According to TASK, BaAgBi in P63/mmc has a calculated band gap of 0.15 eV. According to PBEsol, TiReFe4 in F-43m, no. 216 (keeping the TiMnFe4 lattice) has a density of states within about 0.2 eV of the Fermi energy of 1.490 states/eV per atom, a spin polarisation in the vicinity of the Fermi level of 7.56 % and a largest local magnetic moment (spin contribution) of 1.202 Bohr magnetons. According to PBEsol0, CsK2TlCl4 in P2/m, no. 10 (ε_biax = +1.5% in the (010) plane, all other strains zero) has a calculated band gap of 5.60 eV. At the r2SCAN level, Y3IrCuNiAl3 in P-62m, no. 189 shows a V/N of 18.9 Å3/atom. At the mBJ level, LiCrS2 in C2/m, no. 12 shows a largest local magnetic moment (spin contribution) of 2.702 Bohr magnetons. In experiments on LiCrS2 (phase not stated), the ordered moment is 2.26 μB (for Cr, 4.2 K). At the PBEsol level, CsMg4SbAs2 in P4/mmm, no. 123 (biaxially strained by +1% in the (100) plane) shows an effective mass of electrons of 0.18 m_0. According to HSE06, VAu4 in C2/m (+2% biaxial strain in the (100) plane) has a density of states within about 0.4 eV of the Fermi energy of 0.233 states/eV per atom, a largest local magnetic moment (spin contribution) of 2.567 Bohr magnetons, a strain-induced change in total energy of 5.847 meV per atom and a direction-averaged in-plane stress σip (positive for tension) of 2.711 GPa. In the lab, unstrained VAu4 (I4/m) shows an ordered moment of 1 μB (for V, pulsed-field magnetization). According to LDA, RuCoNi in P3m1, no. 156 has a net magnetic moment μ of 0.66 μ_B/atom. At the r2SCAN+D3(BJ) level, C10H18Br2N4S2Sn in P-1, no. 2 (under 2 GPa) shows a cell parameter a of 6.608 Å, a b of 6.990 Å, a c-axis lattice parameter of 8.422 Å, a theoretical density of 2.433 g/cm³, an average nearest-neighbor distance ⟨dNN⟩ of 1.212 Å and a shortest C–X distance (X in the first shell) of 1.071 Å. Experiment gives C10H18Br2N4S2Sn (P-1) a = 8.641, b = 7.236, c = 7.337 Å (293 K, X-ray diffraction, on the paper's own axes). At the SCAN+rVV10 level, Co2Te in Cmcm, no. 63 shows a density of states within about 0.2 eV of the Fermi energy of 0.704 states/eV per atom, a spin polarisation in the vicinity of the Fermi level of -27.30 % and a largest local magnetic moment (spin contribution) of 1.722 Bohr magnetons. At the PBEsol level, Cu5Zn2Al in I4/mmm, no. 139 shows a density of states within about 0.2 eV of the Fermi energy of 0.270 states/eV per atom. At the HLE16 level, scandium niobate in Cmmm, no. 65 (under uniaxial strain of -0.8% in the [100] direction) shows a mean electronic dielectric constant ε∞ of 5.669 and a direction-averaged n(0) of 2.381. According to HSE06, Ca3Al3Ge2NbO14 in P321 (on the lattice of Ca3Al3Si2NbO14) has a calculated direct band gap of 5.587 eV and a hole effective mass (harmonic mean over directions) of 2.348 m_0. According to CHGNet 0.3.0 (machine-learned potential), ruthenium diselenide in P42/mnm, no. 136 has a V/N of 20.6 Å3/atom. Experimentally, RuSe2 (Pa-3) has a volume of 17.41 Å³/atom (diffraction). According to PBEsol, LiAgAl2Se4 in I-4, no. 82 (keeping the LiAgGa2Se4 lattice) has a GH of 18.10 GPa, an E_VRH of 48.13 GPa, a C11 of 63.88 GPa, a C12 of 37.13 GPa and a C13 of 40.45 GPa. At the r2SCAN level, ordered TaW4.5Mo0.5 in P-3m1, no. 164 shows a cell parameter a of 4.503 Å, a c-axis lattice parameter of 11.08 Å, a theoretical density of 18.03 g/cm³, an average nearest-neighbor distance ⟨dNN⟩ of 2.745 Å, a shortest Mo–X distance (X in the first shell) of 2.730 Å and a longest Mo–X distance (X = first-shell neighbor) of 2.750 Å. At the r2SCAN+D3(BJ) level, PuBr3-type neodymium bromide shows a net magnetic moment μ of 0.75 μ_B/atom. At the r2SCAN level, hexagonal Gd2O3 in P-3m1 (-1.6% biaxial strain in the (11-20) plane) shows a net magnetic moment μ of 2.80 μ_B/atom. According to r2SCAN+D3(BJ), W2MoSe3STe2 in P1, no. 1 (P1 chemical order, 46% hetero-pairs) (remark: doubtful) has an effective mass of electrons of 0.61 m_0. At the r2SCAN+rVV10 level, TiV2Cr in Immm, no. 71 shows a V/N of 13.5 Å3/atom. At the HSE06 level, dimanganese nitride in P63/mmc, no. 194 shows a lowest zone-center optical phonon frequency (negative if imaginary) of 170.2 cm-1. According to HSE06, C12H36Br2P4Tc in I-42m, no. 121 (under 2 GPa) has a largest local magnetic moment (spin contribution) of 0.855 Bohr magnetons. At the rVV10 level, C24H18NPS in P-1 (remark: doubtful) shows a hole effective mass (harmonic mean over directions) of 4.186 m_0. According to TM, AgInSeTe in R3m, no. 160 has a V/N of 30.6 Å3/atom. According to SG4, NiLi8 in I4/mmm, no. 139 has a density of states within about 0.2 eV of the Fermi energy of 0.444 states/eV per atom. According to MACE-MPA-0 (machine-learned potential), Rb2K2SnBi2 in R-3m, no. 166 (remark: without LO-TO splitting) has a highest-frequency Γ mode without LO–TO splitting of 175 cm-1. At the r2SCAN level, Au6Zn in R-3, no. 148 (under 5 GPa) shows a cell parameter a of 11.89 Å, a c-axis lattice parameter of 2.858 Å, a theoretical density of 17.76 g/cm³, an average nearest-neighbor distance ⟨dNN⟩ of 2.638 Å and a mean Zn-site bond distance (CN = 8) of 2.693 Å. At the CHGNet 0.3.0 (machine-learned potential) level, C14 TiCr2 in P63/mmc, no. 194 shows a V/N of 13.5 Å3/atom. In experiments on it, the volume is 14.05 Å³/atom (diffraction). According to PBEsol+DMFT, palladium monosilicide in Pm-3m, no. 221 has a calculated band gap of 0.00 eV. Experimentally, PdSi (B31, Pnma) has a band gap of 0 eV (a metal, no gap). At the HSE06+D3 level, BNH5Cl in Cmc21, no. 36 shows a calculated band gap of 7.13 eV. At the r2SCAN+D3(BJ)-ATM+SOC level, ordered Mg0.5Cd0.5Zn2Rh4Si in I4/mmm, no. 139 shows a calculated band gap of 0.00 eV. At the optB86b-vdW level, ZnAl4As4Se in R3m, no. 160 shows a V/N of 23.2 Å3/atom.